Pd4Au2Cu5 (space group C2/m), (100) surface, 12.8 Å film / optB88-vdW / WF 4.88 eV
AlYO3 (space group C2/m, #12) / r2SCAN / average volume per atom 12.4 A^3/atom [measured: AlYO3 (P63/mmc): volume 12.34 Å³/atom (diffraction)]
CuHg2InSe4 (space group Cm), (010) surface, 10.5 Å film / r2SCAN / conduction band minimum below the vacuum level 4.47 eV
Hf3Co2NiSi3 (space group P3m1, #156) / PBEsol / elastic modulus C33 212.1 GPa / elastic modulus C44 89.22 GPa / isotropic Poisson ratio (VRH) 0.307 / longitudinal sound speed in the polycrystalline material 5.148 km/s / shear sound speed (polycrystalline) 2.719 km/s / Θ_D (elastic) 359.7 K
LaRhGa3 (space group I4mm, #107), (100)-oriented surface, 6.4 Å film / r2SCAN+SOC / WF 3.91 eV
Fe14CoNi (space group I4/mmm, #139) / vdW-DF2 / ΔE_f 0.00 eV/atom
IrPt2 (space group P-3m1, #164), (10-10)-oriented surface, 7.2 Å film / LDA (remark: doubtful: it includes the strain energy of another functional's geometry) / E_surf 2.51 J/m²
CaGeO3 (calcium metagermanate) (space group C2/c, #15), (001)-oriented surface, 5.4 Å film / HSE06 / E_surf 0.87 J/m²
Ir2CoNi (space group I4/mmm, #139), Zn-on-Co substitution (Zn_Co), 20% Zn / PBEsol+DMFT / largest long-lived d-shell local moment in the paramagnetic state 0.383 Bohr magnetons / highest instantaneous on-site magnetic moment of the d electrons 1.521 Bohr magnetons
MgCdSTe (space group Pmm2, #25) / r2SCAN / theoretical width of the largest electronic gap close to E_F 1.554 eV / theoretical gap between the highest occupied and lowest unoccupied levels 1.554 eV
Cd7ZnO8 (space group P4/mmm, #123), In-on-Cd substitution (In_Cd) (site 3 of 4), 1 in 14 / PBEsol / DOS within ~0.4 eV of E_F 0.039 states/eV per atom
Sc6Sn2O (space group Fm-3m) / PBEsol / theoretical E_gap 0.00 eV